Computed values

Within r2SCAN, Na2LiAs in P63/mmc is found to have a dNN(Li–As) of 2.70 Å and a Na–Na nearest-neighbor distance of 2.99 Å.
Ca2MgRuO6 in P21/c was studied in r2SCAN, where its orbital-resolved DOS at EF for Ca 3d (eV⁻¹ per Ca atom) equals 0.054, its orbital-resolved DOS at EF for Ru 4d (eV⁻¹ per Ru atom) equals 1.51 and its orbital-resolved DOS at EF for O 2p (eV⁻¹ per O atom) equals 0.39.
Within r2SCAN, Li2RuTeO6 in Pnn2 is found to have a n(Ru 4d) per atom summed over filled states of 5.8, an occupied Ru 4d band center relative to the valence band maximum of -3.73 eV, a n(Te 5s) per atom summed over filled states of 0.8, an occupied Te 5s band center relative to the valence band maximum of -10.86 eV, a n(Te 5p) per atom summed over filled states of 1.3 and an occupied Te 5p band center relative to the valence band maximum of -7.06 eV.
Within r2SCAN, Sc3RhIn3Sn2 in P-62m is found to have an electric field gradient (EFG) Vzz at indium nuclei of -14.0 ×10²¹ V/m², a η of the EFG at In of 0.15, an In NQCC (absolute value) of 261 MHz, a highest zero-field quadrupole resonance frequency of the In nuclei of 43.5 MHz, an electric field gradient (EFG) Vzz at tin nuclei of -11.3 ×10²¹ V/m² and a η of the EFG at Sn of 0.00.
Within r2SCAN, HfAs2 in Pnma is found to have a R(450 nm) of 50 %, a R(550 nm) of 50 %, a R(633 nm) of 49 % and a R(650 nm) of 50 %.
Recoil-free γ-ray resonance absorption by tin-119 in Ti2Pt2SnSi in Pm was studied in r2SCAN, where its average Mössbauer isomer shift (IS) referenced to CaSnO3 or SnO2 equals 1.47 mm/s.
Ti4TaAl5 in P4/mmm was studied in r2SCAN, where its real dielectric function ε1(633 nm) equals -0.21 and its imaginary part of the dielectric constant at a wavelength of 633 nm equals 17.
Within r2SCAN, La4CoCu3 in Pmm2 is found to have an orbital-resolved DOS at EF for La 5d (eV⁻¹ per La atom) of 1.03, an orbital-resolved DOS at EF for La 4f (eV⁻¹ per La atom) of 0.10, an orbital-resolved DOS at EF for Co 3d (eV⁻¹ per Co atom) of 0.46 and an orbital-resolved DOS at EF for Cu 3d (eV⁻¹ per Cu atom) of 0.071.
C2H14F4O5SZr in P-1 was studied in r2SCAN+rVV10, where its cell volume per atom equals 9.1 Å3/atom. Experiment gives C2H14F4O5SZr (P-1) a volume of 9.93 Å³/atom (293 K, diffraction).
CaCo2C2 in I4/mmm was studied in r2SCAN, where its mean Bader effective charge QB of Ca equals 1.44 e, its mean Bader effective charge QB of Co equals 0.45 e and its mean Bader effective charge QB of C equals -1.16 e.
Within r2SCAN, Cu2US4 in Imma is found to have a U spin moment magnitude (with SOC) of 1.09 μB.
Within r2SCAN, MgAgGa in Pmma is found to have an average QTAIM atomic volume of Mg of 6.6 Å^3, an average QTAIM atomic volume of Ag of 25.0 Å^3 and an average QTAIM atomic volume of Ga of 22.7 Å^3.
EuMg3SiN4 in I41/a was studied in r2SCAN, where its separation of the two highest valence bands in the VBM spin channel equals 0.00 eV and its splitting between the highest spin-up and highest spin-down valence states equals 2.61 eV.
C15H13Br2ClN2O3 in P-1 was studied in r2SCAN+rVV10 shifted to the HSE06 gap, where its direct absorption onset at α = 1 μm⁻¹ equals 3.09 eV, its calculated absorption threshold measured from the band-gap energy equals 0.08 eV, its direct absorption onset at α = 10 μm⁻¹ equals 3.25 eV, its direct absorption coefficient at 589 nm equals 0.00 per μm and its limiting efficiency of a 0.5-micrometre-thick solar cell based on the direct absorption spectrum equals 3.4 %.
Within r2SCAN, Rh2GeSi in Pmn21 is found to have a dNN(Rh–Si) of 2.42 Å and a dNN(Rh–Ge) of 2.47 Å.
Within r2SCAN, TaMoAs4 in Cm is found to have a modulus of elasticity in shear of 88.6 GPa, a modulus of elasticity in tension of 221 GPa, a lateral contraction ratio ν of 0.25, a mass density of 9.09 g/cc, a bulk modulus of 142 GPa and an A^U of 0.46.